Relaxed structures from a DFT study of interstitial Cr in Si2CN4 (Aea2)

They can include metastable forms and reference structures, such as a clean host or a free molecule. Learned potentials proposed many of the starting structures, and made any amorphous part.

A periodic cell (C12CrN48Si24, charge +1, atomic moments summing to 2.6 μB), relaxed in r2SCAN:
85
Lattice="10.9346 0 0 5.4673 -6.963 -7.2743 5.4673 6.963 -7.2743" pbc="T T T"
C 11.603 -0.079 -14.377
C 16.181 0.041 -14.346
N 13.62 -1.228 -12.233
N 19.337 -1.139 -11.853
C 13.565 -0.032 -11.93
C 19.155 0.052 -11.901
N 18.962 1.242 -11.88
N 13.505 1.137 -11.686
Si 7.626 -4.176 -9.766
Si 13.131 -4.16 -9.68
Si 10.368 -2.853 -9.701
Si 15.871 -2.852 -9.69
Si 11.447 2.784 -9.681
Si 16.893 2.779 -9.733
Si 8.679 4.087 -9.695
Si 14.197 4.144 -9.694
C 16.397 -0.045 -9.504
N 16.469 1.158 -9.538
N 10.667 -1.212 -9.407
N 16.318 -1.247 -9.424
C 10.865 -0.021 -9.412
N 11.058 1.171 -9.354
N 17.061 -3.887 -8.97
N 11.605 -3.8 -8.954
N 8.868 -3.311 -8.955
N 14.334 -3.144 -8.962
N 7.496 3.055 -8.964
N 12.966 3.177 -8.956
N 10.222 3.803 -8.971
N 15.712 3.76 -8.957
Si 5.942 -4.335 -7.281
Si 11.47 -4.13 -7.281
Si 8.669 -2.963 -7.279
Si 14.215 -2.784 -7.278
Si 7.629 2.632 -7.292
Si 13.152 2.881 -7.275
Si 15.959 4.122 -7.281
Si 10.335 4.167 -7.304
N 5.472 -5.95 -7.112
N 5.888 5.593 -7.06
Cr 7.867 5.806 -7.077
N 10.16 5.894 -7.07
N 11.173 -5.822 -7.023
N 8.22 -1.352 -7.024
N 13.932 -1.127 -7.01
C 8.171 -0.151 -7.05
C 13.688 0.057 -7.006
N 8.13 1.058 -7.013
N 13.443 1.243 -6.943
N 8.807 3.72 -6.561
N 14.388 3.874 -6.555
N 7.494 -3.976 -6.519
N 12.958 -3.722 -6.534
N 15.707 -3.261 -6.536
N 10.202 -3.247 -6.53
N 6.112 2.967 -6.534
N 11.627 3.348 -6.543
Si 13.117 -4.101 -4.864
Si 4.937 -2.864 -4.869
Si 10.366 -2.799 -4.87
Si 11.442 2.878 -4.89
Si 8.675 4.072 -4.852
Si 14.21 4.199 -4.87
Si 7.644 -4.185 -4.819
Si 5.957 2.735 -4.831
N 10.705 -1.148 -4.691
C 10.879 0.047 -4.726
N 11.048 1.244 -4.719
N 5.381 -1.253 -4.632
C 5.485 -0.055 -4.563
N 5.593 1.14 -4.42
N 6.118 -3.859 -4.091
N 11.603 -3.742 -4.113
N 8.859 -3.185 -4.106
N 3.392 -3.119 -4.103
N 7.48 3.137 -4.089
N 12.954 3.234 -4.142
N 4.77 3.772 -4.112
N 10.204 3.821 -4.118
N 2.527 1.094 -2.455
C 2.61 -0.072 -2.227
C 8.229 0.002 -2.157
N 8.379 -1.194 -2.133
N 8.066 1.196 -2.126
N 2.686 -1.273 -1.909

A periodic cell (C12CrN48Si24, charge +3, net moment 3 μB), relaxed in HSE06:
85
Lattice="10.9346 0 0 5.4673 -6.963 -7.2743 5.4673 6.963 -7.2743" pbc="T T T"
C 11.047 -0.076 -14.307
C 16.373 0.02 -14.25
Cr 11.091 -1.291 -11.884
N 13.254 -1.323 -11.913
N 9.015 -1.064 -11.907
C 13.486 -0.095 -11.922
C 19.391 0.058 -11.911
N 13.523 1.085 -11.883
N 18.946 1.144 -11.872
N 10.986 -1.211 -9.845
Si 13.186 -4.214 -9.654
Si 7.692 -4.097 -9.712
Si 15.868 -2.757 -9.693
Si 11.499 2.848 -9.654
Si 16.965 2.858 -9.697
Si 14.216 4.13 -9.676
Si 8.762 4.181 -9.696
Si 10.462 -2.881 -9.646
C 11.034 -0.011 -9.517
C 16.397 0.053 -9.46
N 16.573 1.239 -9.453
N 16.215 -1.133 -9.428
N 11.103 1.153 -9.363
N 17.114 -3.739 -8.965
N 8.932 -3.137 -8.954
N 11.658 -3.817 -8.916
N 14.369 -3.175 -8.944
N 13.022 3.119 -8.929
N 7.542 3.215 -8.947
N 10.274 3.799 -8.931
N 15.758 3.845 -8.933
Si 6.041 -4.152 -7.317
Si 8.747 -2.82 -7.254
Si 14.23 -2.833 -7.261
Si 7.719 2.777 -7.298
Si 15.922 4.074 -7.258
N 5.703 -5.879 -7.2
Si 11.473 -4.155 -7.226
Si 13.152 2.779 -7.244
Si 10.415 4.169 -7.247
C 8.207 -0.032 -7.054
N 8.137 1.164 -7.07
N 8.279 -1.229 -6.998
N 13.926 -1.2 -6.963
C 13.724 -0.018 -6.976
N 10.742 5.795 -6.955
N 11.056 -5.754 -6.924
N 13.518 1.165 -6.942
N 5.486 5.69 -6.684
N 7.551 -3.863 -6.525
N 13.003 -3.794 -6.512
N 15.736 -3.295 -6.512
N 10.274 -3.125 -6.518
N 6.186 3.073 -6.516
N 11.643 3.199 -6.514
N 8.892 3.775 -6.516
N 14.384 3.79 -6.527
Si 6.056 2.629 -4.862
Si 14.223 4.17 -4.88
Si 7.72 -4.165 -4.838
Si 13.139 -4.098 -4.841
Si 4.981 -2.902 -4.848
Si 10.421 -2.748 -4.839
Si 11.453 2.881 -4.838
Si 8.675 4.079 -4.849
N 5.412 -1.283 -4.607
N 10.703 -1.104 -4.573
C 5.446 -0.091 -4.58
C 10.928 0.076 -4.56
N 5.47 1.116 -4.501
N 11.149 1.259 -4.494
N 4.905 3.836 -4.15
N 6.184 -3.906 -4.084
N 11.651 -3.722 -4.094
N 3.474 -3.235 -4.082
N 8.927 -3.225 -4.078
N 7.539 3.025 -4.083
N 12.977 3.35 -4.089
N 10.221 3.889 -4.111
C 2.784 0.05 -2.271
N 2.624 1.242 -2.265
N 2.944 -1.139 -2.233
N 8.305 -1.232 -2.15
C 8.196 -0.04 -2.123
N 8.086 1.151 -2.027

A periodic cell (C12CrN48Si24, charge +2, net moment 4 μB), relaxed in HSE06 with forces of up to 0.16 eV/Å left:
85
Lattice="10.9346 0 0 5.4673 -6.963 -7.2743 5.4673 6.963 -7.2743" pbc="T T T"
C 11.057 -0.03 -14.368
C 16.216 0.043 -14.337
N 13.653 -1.213 -12.25
C 13.598 -0.022 -11.935
C 19.173 0.079 -11.888
N 19.012 1.266 -11.889
N 19.34 -1.109 -11.845
N 13.514 1.143 -11.734
Si 7.656 -4.136 -9.749
Si 13.159 -4.132 -9.663
Si 10.403 -2.819 -9.682
Si 15.884 -2.803 -9.689
Si 11.476 2.806 -9.67
Si 16.925 2.807 -9.715
Si 8.713 4.112 -9.681
Si 14.217 4.177 -9.689
C 16.419 -0.004 -9.489
N 16.503 1.191 -9.492
N 10.703 -1.181 -9.383
N 16.328 -1.199 -9.445
C 10.903 0.003 -9.395
N 11.101 1.188 -9.358
N 17.087 -3.825 -8.952
N 10.25 3.814 -8.955
N 11.632 -3.781 -8.936
N 8.902 -3.29 -8.941
N 14.362 -3.118 -8.942
N 7.521 3.101 -8.941
N 12.993 3.214 -8.945
N 15.738 3.798 -8.945
Si 5.961 -4.149 -7.268
Si 11.496 -4.119 -7.266
Si 8.707 -2.934 -7.27
Si 14.211 -2.728 -7.267
Si 7.666 2.655 -7.278
Si 13.186 2.913 -7.266
Si 15.96 4.128 -7.279
Si 10.384 4.167 -7.289
N 5.49 -5.812 -7.056
N 5.816 5.714 -7.084
Cr 7.998 5.78 -7.089
N 10.192 5.899 -7.063
N 11.203 -5.828 -7.022
N 8.234 -1.333 -7.021
N 13.907 -1.082 -7.016
C 8.156 -0.14 -7.032
C 13.709 0.102 -7.001
N 8.074 1.06 -6.99
N 13.512 1.287 -6.933
N 7.506 -3.943 -6.511
N 12.983 -3.7 -6.521
N 10.223 -3.248 -6.511
N 15.716 -3.164 -6.508
N 6.173 3.088 -6.51
N 11.675 3.368 -6.524
N 8.871 3.697 -6.537
N 14.416 3.918 -6.538
Si 10.4 -2.782 -4.857
Si 11.472 2.883 -4.879
Si 7.666 -4.152 -4.802
Si 13.144 -4.075 -4.849
Si 4.957 -2.801 -4.827
Si 5.983 2.794 -4.813
Si 8.714 4.078 -4.84
Si 14.226 4.229 -4.846
N 10.74 -1.131 -4.68
C 10.913 0.057 -4.718
N 11.085 1.247 -4.717
N 5.396 -1.197 -4.562
C 5.494 -0.003 -4.553
N 5.591 1.191 -4.478
N 6.142 -3.824 -4.083
N 11.633 -3.724 -4.094
N 8.889 -3.17 -4.095
N 3.415 -3.091 -4.086
N 7.505 3.17 -4.069
N 12.981 3.25 -4.123
N 4.793 3.82 -4.095
N 10.234 3.826 -4.102
N 2.51 1.117 -2.406
C 2.639 -0.042 -2.225
C 8.257 0.033 -2.151
N 8.421 -1.155 -2.127
N 8.104 1.221 -2.11
N 2.734 -1.236 -1.903

A periodic cell (C12CrN48Si24, charge +1, net moment 3 μB), relaxed in HSE06 with forces of up to 0.21 eV/Å left:
85
Lattice="10.9346 0 0 5.4673 -6.963 -7.2743 5.4673 6.963 -7.2743" pbc="T T T"
C 10.813 0.069 -14.358
C 16.426 -0.001 -14.281
N 19.14 -1.021 -11.965
C 19.772 0.08 -11.956
N 13.908 -1.128 -11.879
C 13.453 -0.035 -11.921
N 12.902 1.071 -11.922
Cr 10.59 1.168 -11.931
N 19.547 1.365 -11.913
N 10.225 -2.998 -11.363
N 10.89 1.222 -9.81
Si 13.104 -4.164 -9.715
Si 7.67 -4.101 -9.714
Si 15.853 -2.859 -9.71
Si 10.379 -2.785 -9.665
Si 16.942 2.765 -9.718
Si 11.409 2.887 -9.699
Si 14.175 4.089 -9.736
Si 8.69 4.224 -9.677
N 16.223 -1.232 -9.467
C 16.421 -0.05 -9.484
C 10.831 0.031 -9.505
N 16.607 1.135 -9.442
N 10.764 -1.131 -9.275
N 14.342 -3.225 -8.956
N 7.499 3.196 -8.957
N 12.934 3.151 -8.962
N 15.685 3.727 -8.987
N 11.599 -3.774 -8.949
N 17.064 -3.836 -8.946
N 8.857 -3.116 -8.934
N 10.211 3.817 -8.933
Si 5.944 -4.092 -7.265
Si 11.462 -4.145 -7.264
Si 8.712 -2.784 -7.252
Si 14.159 -2.779 -7.304
Si 7.637 2.852 -7.273
Si 13.141 2.852 -7.262
Si 10.399 4.161 -7.251
Si 15.829 4.172 -7.339
N 16.192 5.873 -7.301
N 13.746 -1.151 -7.121
C 13.664 0.044 -7.084
N 11.115 -5.775 -6.988
C 8.134 0.022 -6.995
N 7.934 1.206 -6.995
N 13.577 1.239 -7.011
N 10.79 5.775 -6.982
N 8.33 -1.164 -6.943
N 5.425 -5.7 -6.762
N 7.485 -3.796 -6.539
N 12.974 -3.754 -6.526
N 10.229 -3.183 -6.527
N 15.692 -3.066 -6.532
N 11.607 3.152 -6.532
N 6.139 3.315 -6.525
N 8.875 3.796 -6.522
N 14.334 3.879 -6.539
Si 7.605 -4.167 -4.875
Si 13.227 -4.121 -4.854
Si 4.897 -2.635 -4.863
Si 11.481 2.785 -4.85
Si 5.936 2.961 -4.851
Si 8.736 4.133 -4.851
Si 14.143 4.33 -4.851
Si 10.42 -2.877 -4.847
N 5.382 -1.051 -4.599
C 10.958 -0.055 -4.588
C 5.431 0.151 -4.63
N 11.202 1.123 -4.596
N 5.488 1.345 -4.61
N 10.713 -1.234 -4.531
N 11.658 -3.865 -4.126
N 6.082 -3.714 -4.129
N 8.898 -3.346 -4.112
N 3.386 -2.978 -4.103
N 7.467 3.253 -4.099
N 12.969 3.263 -4.105
N 10.222 3.719 -4.104
N 8.325 -1.234 -2.297
C 8.151 -0.044 -2.301
N 7.974 1.144 -2.271
N 2.633 1.243 -2.213
C 2.745 0.053 -2.142
N 2.859 -1.136 -2.009

A periodic cell (C12CrN48Si24, net moment 2 μB), relaxed in HSE06 with forces of up to 0.21 eV/Å left:
85
Lattice="10.9346 0 0 5.4673 -6.963 -7.2743 5.4673 6.963 -7.2743" pbc="T T T"
C 11.618 -0.03 -14.314
C 16.248 0.061 -14.297
C 13.487 0.027 -12.381
N 13.632 -1.235 -12.138
C 19.177 0.083 -11.89
N 19.01 1.271 -11.872
N 19.334 -1.107 -11.848
N 13.491 1.117 -11.745
Si 7.647 -4.141 -9.743
Si 13.148 -4.142 -9.677
Si 10.394 -2.813 -9.689
Si 15.877 -2.823 -9.695
Si 11.47 2.813 -9.677
Si 16.909 2.814 -9.71
Si 8.703 4.15 -9.657
Si 14.211 4.156 -9.696
N 16.3 -1.201 -9.467
C 16.396 -0.005 -9.501
N 16.506 1.189 -9.483
N 10.699 -1.172 -9.405
C 10.898 0.013 -9.405
N 11.075 1.199 -9.338
N 17.081 -3.826 -8.965
N 7.51 3.109 -8.954
N 11.628 -3.766 -8.939
N 8.891 -3.262 -8.949
N 14.354 -3.139 -8.942
N 12.978 3.216 -8.934
N 10.246 3.829 -8.948
N 15.73 3.807 -8.939
Si 5.964 -4.288 -7.276
Si 11.485 -4.103 -7.265
Si 8.686 -2.91 -7.271
Si 14.233 -2.761 -7.262
Si 7.646 2.703 -7.28
Si 13.177 2.911 -7.26
Si 10.36 4.192 -7.28
Si 15.982 4.189 -7.262
N 5.503 -5.9 -7.129
C 8.2 -0.085 -7.05
N 11.201 -5.791 -7.009
N 8.299 -1.275 -7.046
N 13.937 -1.096 -7.022
C 13.718 0.086 -7.014
N 8.112 1.113 -7.002
N 13.5 1.27 -6.951
N 5.906 5.647 -6.995
N 10.275 5.907 -6.998
Cr 7.872 5.921 -6.832
N 8.828 3.767 -6.554
N 7.492 -3.879 -6.525
N 12.971 -3.685 -6.51
N 10.217 -3.22 -6.52
N 15.717 -3.227 -6.513
N 6.13 3.027 -6.525
N 11.646 3.343 -6.525
N 14.405 3.912 -6.538
Si 10.371 -2.798 -4.852
Si 11.459 2.88 -4.872
Si 14.224 4.226 -4.853
Si 7.669 -4.243 -4.835
Si 13.143 -4.067 -4.839
Si 4.959 -2.837 -4.843
Si 5.976 2.775 -4.828
Si 8.679 4.133 -4.833
N 10.724 -1.142 -4.666
C 10.914 0.044 -4.702
N 11.108 1.23 -4.704
N 5.382 -1.215 -4.602
C 5.478 -0.022 -4.569
N 5.571 1.172 -4.472
N 6.144 -3.824 -4.08
N 11.622 -3.729 -4.097
N 8.873 -3.191 -4.096
N 3.407 -3.076 -4.071
N 7.5 3.133 -4.086
N 12.973 3.254 -4.126
N 4.785 3.802 -4.097
N 10.214 3.803 -4.107
N 2.545 1.13 -2.393
N 8.387 -1.17 -2.158
C 2.648 -0.027 -2.15
C 8.229 0.018 -2.157
N 8.056 1.204 -2.112
N 2.753 -1.213 -1.827

A periodic cell (C12CrN48Si24, charge -1, net moment 1 μB), relaxed in HSE06 with forces of up to 0.13 eV/Å left:
85
Lattice="10.9346 0 0 5.4673 -6.963 -7.2743 5.4673 6.963 -7.2743" pbc="T T T"
C 11.612 -0.049 -14.353
C 16.277 0.04 -14.316
C 13.532 0.087 -12.539
N 13.661 -1.175 -12.278
C 19.157 0.061 -11.882
N 19.002 1.252 -11.875
N 19.301 -1.132 -11.833
N 13.513 1.142 -11.839
Si 7.656 -4.275 -9.681
Si 13.146 -4.118 -9.695
Si 10.382 -2.828 -9.691
Si 15.88 -2.821 -9.695
Si 11.471 2.811 -9.684
Si 16.906 2.818 -9.71
Si 14.204 4.163 -9.704
Si 8.687 4.203 -9.639
N 16.273 -1.19 -9.456
C 16.37 0.004 -9.502
N 16.475 1.198 -9.495
N 10.738 -1.186 -9.441
C 10.921 0 -9.434
N 11.092 1.188 -9.36
N 17.062 -3.823 -8.959
N 8.877 -3.237 -8.963
N 7.508 3.091 -8.971
N 10.244 3.805 -8.957
N 11.625 -3.777 -8.942
N 14.347 -3.128 -8.948
N 12.979 3.222 -8.931
N 15.716 3.806 -8.939
Si 5.965 -4.285 -7.28
Si 11.486 -4.129 -7.266
Si 8.696 -2.897 -7.292
Si 14.226 -2.772 -7.265
Si 7.63 2.715 -7.295
Si 13.163 2.903 -7.255
Si 10.359 4.174 -7.292
Si 15.966 4.186 -7.26
N 5.53 -5.902 -7.095
N 11.248 -5.815 -7.024
N 8.385 -1.246 -7.041
N 13.928 -1.107 -7.023
C 8.232 -0.063 -7.046
C 13.714 0.076 -7.018
N 8.098 1.13 -6.996
N 13.501 1.261 -6.964
N 5.89 5.643 -7.032
Cr 7.909 5.935 -7
N 10.346 5.875 -7.013
N 8.817 3.769 -6.574
N 7.475 -3.811 -6.532
N 12.969 -3.692 -6.507
N 10.214 -3.244 -6.522
N 15.706 -3.23 -6.511
N 6.113 3.023 -6.53
N 11.637 3.32 -6.514
N 14.388 3.905 -6.528
Si 7.666 -4.218 -4.859
Si 10.375 -2.804 -4.86
Si 8.679 4.189 -4.868
Si 13.147 -4.073 -4.832
Si 4.951 -2.834 -4.843
Si 5.98 2.787 -4.831
Si 11.457 2.874 -4.848
Si 14.193 4.189 -4.828
N 10.737 -1.151 -4.681
C 10.896 0.04 -4.704
N 11.04 1.233 -4.707
N 5.377 -1.204 -4.639
C 5.496 -0.014 -4.575
N 5.635 1.174 -4.462
N 6.146 -3.813 -4.082
N 11.618 -3.739 -4.1
N 8.869 -3.174 -4.104
N 3.406 -3.077 -4.067
N 7.497 3.197 -4.097
N 12.972 3.197 -4.089
N 4.774 3.791 -4.1
N 10.209 3.833 -4.115
N 8.383 -1.159 -2.161
C 8.236 0.031 -2.191
N 2.528 1.074 -2.204
N 8.078 1.22 -2.179
N 2.763 -1.253 -1.72
C 2.594 0.02 -1.505

A periodic cell (C12CrN48Si24, charge -2, net moment 2 μB), relaxed in HSE06 with forces of up to 0.18 eV/Å left:
85
Lattice="10.9346 0 0 5.4673 -6.963 -7.2743 5.4673 6.963 -7.2743" pbc="T T T"
C 16.318 0.009 -14.318
C 11.468 0.081 -14.349
C 13.504 0.083 -12.513
N 13.682 -1.2 -12.257
C 19.163 0.068 -11.874
N 18.987 1.254 -11.86
N 19.324 -1.123 -11.827
N 13.531 1.1 -11.715
Si 7.667 -4.306 -9.715
Si 13.159 -4.117 -9.691
Si 10.385 -2.842 -9.673
Si 15.895 -2.822 -9.697
Si 11.476 2.808 -9.679
Si 16.927 2.822 -9.698
Si 14.22 4.157 -9.704
Si 8.693 4.221 -9.631
C 16.376 0.007 -9.503
N 16.483 1.201 -9.502
N 10.714 -1.193 -9.404
N 16.281 -1.187 -9.448
C 10.92 -0.008 -9.411
N 11.104 1.178 -9.348
N 17.087 -3.813 -8.957
N 7.529 3.081 -8.957
N 10.257 3.798 -8.952
N 11.64 -3.78 -8.93
N 8.891 -3.289 -8.946
N 14.363 -3.134 -8.938
N 12.991 3.221 -8.933
N 15.734 3.813 -8.937
Si 5.934 -4.252 -7.275
Si 11.502 -4.159 -7.258
Si 8.692 -2.956 -7.275
Si 14.228 -2.758 -7.26
Si 7.656 2.699 -7.278
Si 13.193 2.923 -7.255
Si 10.359 4.141 -7.28
Si 15.986 4.238 -7.262
N 16.244 -5.807 -7.081
C 8.142 -0.134 -7.064
N 7.918 1.044 -7.051
N 11.302 -5.843 -7.027
N 8.359 -1.31 -7.028
N 13.887 -1.099 -7.041
C 13.712 0.09 -7.027
N 13.535 1.278 -6.968
N 5.787 5.751 -7.042
N 10.394 5.85 -7.016
Cr 7.756 6.22 -7.036
N 7.477 -3.892 -6.522
N 12.983 -3.696 -6.5
N 10.224 -3.276 -6.516
N 15.725 -3.147 -6.506
N 6.147 3.094 -6.521
N 11.678 3.328 -6.518
N 8.928 3.572 -6.513
N 14.416 3.917 -6.526
Si 10.376 -2.818 -4.858
Si 11.465 2.875 -4.862
Si 8.69 4.185 -4.886
Si 7.679 -4.283 -4.833
Si 13.158 -4.066 -4.823
Si 4.964 -2.818 -4.823
N 11.057 1.223 -4.756
Si 5.998 2.814 -4.831
Si 14.207 4.197 -4.827
N 10.724 -1.157 -4.704
C 10.902 0.033 -4.735
N 5.389 -1.193 -4.572
C 5.495 0.001 -4.564
N 5.624 1.193 -4.513
N 6.155 -3.819 -4.079
N 11.632 -3.727 -4.088
N 8.874 -3.189 -4.1
N 3.423 -3.088 -4.064
N 7.508 3.187 -4.083
N 12.977 3.214 -4.106
N 4.786 3.803 -4.088
N 10.225 3.815 -4.105
N 2.535 1.028 -2.428
N 8.398 -1.162 -2.175
C 8.246 0.028 -2.197
N 8.079 1.215 -2.183
N 2.772 -1.244 -1.763
C 2.569 0.052 -1.583

A periodic cell (C12CrN48Si24, charge -3, net moment 3 μB), relaxed in HSE06 with forces of up to 0.11 eV/Å left:
85
Lattice="10.9346 0 0 5.4673 -6.963 -7.2743 5.4673 6.963 -7.2743" pbc="T T T"
C 11.707 -0.003 -14.364
C 15.704 0.147 -14.336
C 13.62 0.085 -12.435
N 13.749 -1.176 -12.134
C 19.16 0.055 -11.866
N 19.367 -1.127 -11.837
N 18.955 1.236 -11.813
N 13.5 1.128 -11.692
Si 7.654 -4.256 -9.715
Si 13.136 -4.12 -9.689
Si 10.388 -2.856 -9.668
Si 15.878 -2.817 -9.684
Si 11.472 2.805 -9.671
Si 16.916 2.846 -9.694
Si 14.211 4.162 -9.694
Si 8.705 4.22 -9.645
C 16.365 0.02 -9.495
N 16.494 1.212 -9.5
N 10.715 -1.2 -9.427
N 16.247 -1.173 -9.431
C 10.928 -0.018 -9.425
N 11.122 1.166 -9.354
N 7.51 3.132 -8.956
N 10.242 3.77 -8.951
N 11.627 -3.793 -8.928
N 17.079 -3.797 -8.944
N 8.88 -3.259 -8.942
N 14.347 -3.145 -8.933
N 12.992 3.207 -8.931
N 15.723 3.825 -8.932
Si 5.966 -4.282 -7.267
Si 11.415 -4.26 -7.255
Si 8.7 -2.924 -7.266
Si 7.646 2.729 -7.282
Si 13.189 2.904 -7.251
Si 10.359 4.18 -7.276
Si 16.013 4.269 -7.259
Si 14.187 -2.814 -7.249
N 5.528 -5.885 -7.078
N 11.109 -5.875 -7.074
C 8.129 -0.111 -7.089
N 7.914 1.064 -7.128
N 5.895 5.704 -7.069
Cr 8.284 6.363 -7.064
N 8.333 -1.287 -7.009
N 13.863 -1.143 -7.003
C 13.708 0.052 -7.017
N 13.555 1.246 -6.986
N 10.364 5.82 -7.007
N 7.488 -3.857 -6.505
N 12.942 -3.765 -6.511
N 10.226 -3.205 -6.513
N 15.695 -3.224 -6.508
N 6.132 3.069 -6.519
N 11.667 3.29 -6.524
N 8.916 3.567 -6.501
N 14.419 3.897 -6.531
Si 10.371 -2.795 -4.856
Si 11.457 2.89 -4.863
Si 8.695 4.19 -4.884
Si 7.674 -4.256 -4.823
Si 13.127 -4.094 -4.832
Si 4.942 -2.847 -4.836
Si 5.994 2.804 -4.832
Si 14.211 4.19 -4.843
C 10.905 0.048 -4.688
N 11.064 1.237 -4.716
N 5.355 -1.208 -4.629
N 10.724 -1.14 -4.644
C 5.491 -0.017 -4.587
N 5.649 1.17 -4.51
N 6.146 -3.813 -4.072
N 11.614 -3.724 -4.088
N 8.869 -3.171 -4.095
N 3.405 -3.116 -4.078
N 7.498 3.199 -4.084
N 12.964 3.245 -4.105
N 4.773 3.776 -4.081
N 10.219 3.816 -4.09
N 2.506 1.078 -2.462
N 8.366 -1.166 -2.155
C 8.23 0.026 -2.189
N 8.095 1.216 -2.206
N 2.846 -1.2 -1.882
C 2.676 0.073 -1.687

A periodic cell (C12CrN48Si24, charge -4, net moment 2 μB), relaxed in HSE06:
85
Lattice="10.9346 0 0 5.4673 -6.963 -7.2743 5.4673 6.963 -7.2743" pbc="T T T"
C 11.748 -0.022 -14.368
C 15.71 0.18 -14.339
C 13.673 0.045 -12.422
N 13.773 -1.165 -11.886
N 19.369 -1.128 -11.851
C 19.165 0.053 -11.881
N 18.962 1.234 -11.821
N 13.514 1.13 -11.702
Si 7.658 -4.267 -9.727
Si 13.135 -4.126 -9.695
Si 10.387 -2.855 -9.675
Si 15.88 -2.837 -9.688
Si 11.457 2.814 -9.672
Si 16.915 2.835 -9.689
Si 14.204 4.149 -9.692
Si 8.696 4.241 -9.642
C 16.384 -0.001 -9.491
N 16.523 1.19 -9.487
N 10.696 -1.194 -9.434
N 16.268 -1.194 -9.428
C 10.91 -0.012 -9.433
N 11.094 1.172 -9.359
N 7.506 3.135 -8.951
N 11.631 -3.78 -8.929
N 17.085 -3.813 -8.947
N 8.882 -3.263 -8.944
N 14.352 -3.167 -8.928
N 12.976 3.204 -8.93
N 10.234 3.783 -8.944
N 15.711 3.799 -8.935
Si 5.973 -4.307 -7.266
Si 11.419 -4.254 -7.255
Si 8.694 -2.917 -7.27
Si 14.196 -2.825 -7.251
Si 7.644 2.757 -7.271
Si 13.164 2.897 -7.251
Si 10.347 4.221 -7.267
Si 15.996 4.276 -7.26
N 5.539 -5.896 -7.058
N 11.163 -5.87 -7.062
N 8.332 -1.268 -7.052
C 8.15 -0.086 -7.094
N 7.963 1.095 -7.093
N 5.79 5.711 -7.069
Cr 8.331 6.501 -7.117
N 13.877 -1.149 -7.018
C 13.696 0.041 -7.033
N 13.516 1.231 -7.003
N 10.402 5.84 -6.98
N 7.484 -3.834 -6.506
N 12.941 -3.749 -6.507
N 10.224 -3.194 -6.519
N 15.699 -3.232 -6.511
N 6.116 3.053 -6.522
N 11.642 3.28 -6.529
N 8.888 3.631 -6.497
N 14.402 3.864 -6.528
Si 10.366 -2.807 -4.854
Si 11.451 2.883 -4.868
Si 8.684 4.227 -4.855
Si 14.207 4.183 -4.851
Si 7.68 -4.277 -4.828
Si 13.127 -4.095 -4.833
Si 4.94 -2.86 -4.84
Si 5.993 2.796 -4.836
C 10.911 0.035 -4.692
N 11.072 1.221 -4.735
N 5.345 -1.214 -4.645
N 10.728 -1.153 -4.636
C 5.481 -0.024 -4.59
N 5.64 1.162 -4.502
N 6.146 -3.812 -4.072
N 11.61 -3.738 -4.087
N 8.864 -3.165 -4.094
N 3.405 -3.122 -4.076
N 7.497 3.176 -4.09
N 12.954 3.255 -4.11
N 4.768 3.767 -4.085
N 10.214 3.782 -4.085
N 2.516 1.07 -2.543
N 8.361 -1.176 -2.158
C 8.22 0.016 -2.188
N 8.077 1.204 -2.207
N 2.852 -1.186 -1.899
C 2.708 0.108 -1.701

A periodic cell (C12CrN48Si24, charge +4, net moment 2 μB), relaxed in HSE06:
85
Lattice="10.9346 0 0 5.4673 -6.963 -7.2743 5.4673 6.963 -7.2743" pbc="T T T"
C 16.353 -0.023 -14.259
C 10.88 0.122 -14.302
N 13.159 -0.979 -12.433
C 13.354 0.18 -12.135
C 19.1 -0.068 -11.868
N 19.057 1.127 -11.887
N 19.127 -1.271 -11.799
N 13.553 1.302 -11.814
N 17.118 3.065 -11.336
N 16.147 -1.234 -9.912
Si 13.166 -4.067 -9.724
Si 15.883 -2.867 -9.683
Si 16.923 2.702 -9.672
Si 14.276 4.194 -9.681
Si 7.706 -4.236 -9.638
Si 10.432 -2.788 -9.639
C 16.323 -0.07 -9.65
Si 11.495 2.851 -9.644
Si 8.724 4.077 -9.633
C 11.004 0.014 -9.403
N 16.49 1.086 -9.37
N 11.221 1.194 -9.411
N 10.792 -1.172 -9.343
N 11.667 -3.832 -8.957
N 17.133 -3.738 -8.904
N 8.926 -3.242 -8.918
N 14.384 -3.205 -8.913
N 7.547 2.959 -8.923
N 13.018 3.313 -8.923
N 10.24 3.759 -8.853
N 15.779 3.779 -8.915
Si 11.531 -4.203 -7.264
Si 8.786 -2.886 -7.259
Si 7.722 2.635 -7.292
Si 13.223 2.864 -7.277
Si 15.895 4.28 -7.278
Si 5.992 -4.054 -7.21
Si 14.189 -2.776 -7.236
Si 10.433 4.17 -7.193
N 11.255 -5.853 -7.068
N 8.486 -1.168 -7.055
N 13.778 -1.149 -7.103
C 13.637 0.039 -7.076
N 16.153 5.901 -7.08
N 13.474 1.228 -6.992
N 5.603 -5.668 -6.927
N 10.502 5.803 -6.857
C 8.237 -0.049 -6.826
N 13.01 -3.784 -6.486
N 7.509 -3.692 -6.471
N 10.28 -3.266 -6.508
N 15.717 -3.069 -6.48
N 8.029 1.144 -6.499
N 11.725 3.283 -6.481
N 14.473 3.757 -6.475
N 6.362 3.502 -6.4
N 8.926 3.586 -6.401
Si 7.7 4.413 -5.474
N 10.849 1.123 -4.962
N 5.474 1.205 -4.889
Si 11.663 2.665 -4.905
Si 13.185 -4.216 -4.822
Si 7.672 -4.018 -4.797
Si 10.479 -2.936 -4.84
Si 4.907 -2.79 -4.783
C 10.952 -0.107 -4.821
Cr 9.014 2.098 -4.757
Si 5.844 2.789 -4.813
Si 14.198 4.139 -4.808
N 10.95 -1.269 -4.656
C 5.319 0.023 -4.677
N 5.178 -1.135 -4.458
N 7.449 3.268 -4.165
N 8.945 -3.092 -4.081
N 13.086 3.004 -4.074
N 6.174 -3.692 -4.036
N 3.421 -3.221 -4.033
N 10.28 3.28 -3.971
N 4.789 3.851 -4.048
N 8.318 1.292 -2.936
C 8.43 0.103 -2.557
N 8.56 -1.03 -2.262
C 2.627 -0.115 -2.065
N 2.48 1.079 -2.076
N 2.739 -1.313 -1.999
